Simulation summary

## Ti3CSbN in P-3m1, no. 164
DFT-r2SCAN results
ε′(633 nm): -8.5
Im(ε) at 633 nm: 14

## Y6AgIn2 in P4_2/mnm, no. 136
DFT-r2SCAN results
mean atoms-in-molecules (AIM) charge on Y: 1.05 e
mean atoms-in-molecules (AIM) charge on Ag: -1.71 e
mean atoms-in-molecules (AIM) charge on In: -2.20 e

## C34H28CoN4O10 in P-1, no. 2
r2SCAN+rVV10 results
principal EFG component Vzz at the Co site: -13.5 ×10²¹ V/m²
Co quadrupolar asymmetry parameter ηQ: 0.89
Co quadrupolar coupling magnitude: 137 MHz
highest NQR transition frequency for Co: 26.8 MHz

## KMnPaO5 in C2/c, no. 15
r2SCAN+U results
principal EFG component Vzz at the K site: -3.41 ×10²¹ V/m²
K quadrupolar asymmetry parameter ηQ: 1
K quadrupolar coupling magnitude: 4.98 MHz
highest NQR transition frequency for K: 2.87 MHz
principal EFG component Vzz at the Mn site: 1.69 ×10²¹ V/m²
Mn quadrupolar asymmetry parameter ηQ: 0.55

## BaCa2ZnS4 in Cmcm, no. 63
DFT-r2SCAN results
E above hull: 27 meV/atom
atomization energy per atom: 4.50 eV per atom
mass density: 3.52 g cm⁻³

## Ba2Sr2Au in P4/mmm
DFT-r2SCAN results
5p-projected electron count per Ba site in the occupied bands: 6.0
DOS-weighted average of E − EF over occupied Ba 5p states: -14.74 eV
5d-projected electron count per Au site in the occupied bands: 9.9
DOS-weighted average of E − EF over occupied Au 5d states: -4.91 eV

## rhodium ditelluride (RhTe2) in Pa-3, no. 205
DFT-r2SCAN results
ε′(633 nm): 16
Im(ε) at 633 nm: 18

## BaPd3Ge in Imma, no. 74
DFT-r2SCAN results
elastic stiffness constant C44: 29.5 GPa
elastic stiffness constant C55: 45.8 GPa
elastic stiffness constant C66: 22.8 GPa

## Pt9InGa2 in P4/mmm, no. 123
DFT-r2SCAN results
Pt 5d partial density of states at the Fermi level per eV per Pt atom: 0.78
In 5s partial density of states at the Fermi level per eV per In atom: 0.22
In 5p partial density of states at the Fermi level per eV per In atom: 0.12
Ga 4s partial density of states at the Fermi level per eV per Ga atom: 0.12
Ga 4p partial density of states at the Fermi level per eV per Ga atom: 0.14

## Ni5AlSb in P4/mmm
DFT-r2SCAN results
unscreened free-carrier plasma energy ħω_p: 2.89 eV
minimum unscreened plasma energy over polarizations: 2.65 eV
ħω of the lowest plasmon: 18.82 eV
quasi-static Q_LSPR (−ε1/ε2) at 633 nm: 0.63
absorptance averaged over the solar spectrum in the opaque limit: 33 %
fraction of daylight transmitted by a 10-nm-thick film: 25 %

## Mg2Co2Sn in P4/mbm, no. 127
DFT-r2SCAN results
magnetic moment: 0.0 μ_B/atom

## Na6Si2Se7 in C2/c, no. 15
r2SCAN+rVV10 results
cell volume per atom: 25 Å³/atom
experiment: volume = 25.80 Å³/atom (diffraction)

## CaPt6B3 in Cm
DFT-r2SCAN results
density of states at the Fermi energy including spin-orbit interaction: 0.29 per eV per atom
SOC-corrected cohesive energy: 5.60 eV per atom

## FePS in P21/c
r2SCAN with spin–orbit coupling results
magnitude of the valence-band spin splitting: 0.00 meV
linear-in-k valence-band spin-splitting parameter: 0.00 eV Å
CB spin splitting: 0.00 meV
linear spin-splitting coefficient of the conduction band: 0.00 eV Å

## Y2RuZn2 in C2/m, no. 12
DFT-r2SCAN results
R(450 nm): 54 %
R(550 nm): 55 %
R(633 nm): 58 %
R(650 nm): 59 %

## Ba3SnP3 in Pnma, no. 62
r2SCAN+rVV10 results
minimum Sn–P interatomic distance: 2.59 Å
minimum Ba–P interatomic distance: 3.13 Å